DFT results

InGa4NAs4 [R3m], (11-20) surface, 5.9 Å film by PBEsol → calculated energy band gap 0.5 eV
rhombohedral Zr3NO [#148], (0001) face, 15.6 Å film by r²SCAN → average nearest-neighbour interatomic distance 2.200 angstrom, slab thickness d between the centres of the outermost atoms 14.89 angstrom, shortest interatomic distance 2.078 angstrom
ZrS2Br2, Sb substituting for S (site 1 of 2) in a sheet, 8.33% Sb by r²SCAN (remark: doubtful) → ionization potential (IP) 5.8 eV
CsCl-type iron monoaluminide by TM → DOS within ~0.4 eV of E_F 1.112 states/eV per atom, electron spin polarization in an energy window around E_F -67.09 %, maximum local spin moment 0.689 μB; vs experiment: ordered moment 0 μB (for Fe)
monoclinic ordered Sr1.75Ca0.25Sb0.5As0.5 [#5], middle pair by PET-OMAD-S (machine-learned potential) → pair interaction energy E_int (negative values indicate attraction) -0.008 eV
trigonal Pb5SnS3Se3 [#156], arsenic dopant on a sulfur site (site 2 of 3), 8.33% As by r²SCAN → calculated widest DOS gap near the Fermi level E_F 0.348 eV, calculated gap between the highest occupied and lowest unoccupied levels 0.000 eV
TiTa2Nb2 [C2/m] by PBEsol → E_form 0.0 eV atom⁻¹
orthorhombic CaPd3Bi [#74], neutral palladium-on-bismuth antisite, 30-atom cell, from the pure elements by PET-OMat-S (machine-learned potential) → E_f 0.5 eV